Calculated properties

hybrid DFT (HSE06) run on K3Cu3As2S6 (space group P-1, no. 2) finished: atomic volume = 28 A^3/atom
DFT (r2SCAN) run on NdCu2O4 (space group C2/c) finished: atomic volume = 12 A^3/atom
r²SCAN+U run on NaLi3MoO5 (space group P-1, no. 2) finished: atomic volume = 10 A^3/atom
DFT (r2SCAN) run on La3ThO6I (space group Cmcm, no. 63) finished: atomic volume = 21 A^3/atom
DFT (r2SCAN) run on ZrZnGa2 (space group P42/mmc, no. 131) finished: atomic volume = 16 A^3/atom
DFT (r2SCAN) run on ScHf3Al8 (space group R3m, no. 160) finished: atomic volume = 17 A^3/atom
r²SCAN+rVV10 run on Cu12Cd6Sn5MoTe17Se6Br (space group P1, no. 1) finished: atomic volume = 28 A^3/atom
BEEF-vdW run on orthorhombic GdCrO3 finished: atomic volume = 12 A^3/atom; vs lab value: volume = 11.13 Å³/atom (diffraction)